DFT (PBEsol) run on SmRh2 (space group Fd-3m) finished: lattice parameter a = 7.489 Å; vs experiment: a = 7.505 Å (diffraction)